First-principles data

In4N2PSb (No. 156) was studied in r2SCAN, where its theoretical density equals 6.024 g cm⁻³, its average nearest-neighbour interatomic distance equals 2.341 Å, its lattice parameter along the a axis equals 3.904 Å, its c-axis length equals 13.37 Å and its mean distance d_avg of the 4 nearest atoms from the Sb site equals 2.800 Å.

HgZnSn2As4 (No. 82) was studied in HSE06, where its mean atomic volume equals 26.9 A^3/atom.

SnSeS (No. 24) was studied in PBEsol, where its enthalpy of formation equals -0.29 eV/atom.

Mg3ZnO4 (Cmmm) (at 2 GPa) was studied in PBEsol, where its mean atomic volume equals 9.3 A^3/atom.

SnAsS3 (No. 148) was studied in mBEEF, where its electron effective mass equals 0.55 m0.

VS (Pnma) was studied in HISS, where its mean atomic volume equals 13.3 A^3/atom. When it is measured, the volume is 14.11 Å³/atom (diffraction).

cubic cadmium(II) selenide (No. 216) (-1.5% biaxial strain in the (111) plane) was studied in PBE0, where its calculated energy band gap equals 1.87 eV. As measured, unstrained CdSe (zincblende, F-43m) has a band gap of 1.7 eV (300 K).

LuHf3Pd4 (Cm) was studied in r2SCAN, where its theoretical density equals 12.44 g cm⁻³, its average nearest-neighbour interatomic distance equals 2.762 Å, its lattice parameter along the a axis equals 6.757 Å, its lattice parameter b equals 8.778 Å, its c-axis length equals 5.397 Å and its ∠(a, c) of the conventional cell equals 108.6 °.

Within HSE06, magnesium indate (No. 63) is found to have a mean atomic volume of 11.6 A^3/atom.

Mg3Zn3S5Se (No. 156) was studied in r2SCAN, where its mean atomic volume equals 21.6 A^3/atom.

21R-carborundum (No. 160) (+2.4% uniaxial strain along [1-100]) was studied in r2SCAN, where its mean atomic volume equals 10.5 A^3/atom. When unstrained SiC (P3m1) is measured, the volume is 10.34 Å³/atom (diffraction).

IrAuIn2 (No. 47) was studied in r2SCAN, where its mean atomic volume equals 18.3 A^3/atom.

Within revTPSS, RbKZnO2 (I4mm) is found to have a calculated smallest valence-to-conduction band gap at the same k-point of 2.186 eV.

VCrIr3Mn3 (P-6m2) (-2% uniaxial strain along [11-20]) was studied in SevenNet-l3i5 (machine-learned potential), where its mean atomic volume equals 12.9 A^3/atom.

Within PBEsol, mohite (dicopper tin trisulfide) (+1% uniaxial strain along [001], other dimensions held) is found to have an E_strain of 0.741 meV/atom and a uniaxial stress (tension positive) of 1.208 GPa.

Hf2TiMnAl3 (No. 183) was studied in mBEEF (remark: doubtful), where its magnetic moment equals 0.29 μB per atom.

Within r2SCAN, BaWS4 (No. 141) is found to have an electron effective mass of 0.65 m0.

Within PBEsol, TaSi2C3 (No. 156) (+1% uniaxial strain along [0001]) is found to have a mean atomic volume of 11.6 A^3/atom.

Within r2SCAN+rVV10, MoSnPtS6 (Cm) is found to have a mean atomic volume of 20.6 A^3/atom.

Within PET-MAD-S 1.6 (machine-learned potential), RaPdCl6 (No. 166) is found to have a second-order elastic constant C44 of 13.60 GPa, a Poisson's ratio from the Hill-averaged bulk and shear moduli of 0.306, a polycrystalline longitudinal sound velocity of 2.916 km s⁻¹, an aggregate shear-wave velocity VS of 1.540 km s⁻¹ and a θD^el of 170.7 K.

Within PBEsol, germanium oxide (No. 40) is found to have a mean atomic volume of 16.4 A^3/atom. In experiments on GeO2 (P42/mnm), the volume is 9.26 Å³/atom (diffraction).

α-trisilicon tetranitride (+4.5% shear strain between [0001] and [11-20]) was studied in PBEsol (remark: without LO-TO splitting), where its maximum zone-center phonon frequency (no LO-TO splitting) equals 1014 cm⁻¹. Measurements on unstrained Si3N4 (P31c) find a highest zone-centre phonon of 1034 cm⁻¹ (powder, Raman spectroscopy at room temperature).

Within r2SCAN, Lu3GaN (No. 221) (on the lattice of Sc3GaN) is found to have an EPC constant λ of 0.248 and an electronic MFP λe (T = 300 K) of 10.08 nm.

Within LAK, HfPtPd2 (No. 139) is found to have a DOS near EF (about ±0.2 eV) of 0.379 states/eV per atom and a mean magnitude of the group velocity on the Fermi surface of 5.377 10⁵ m/s.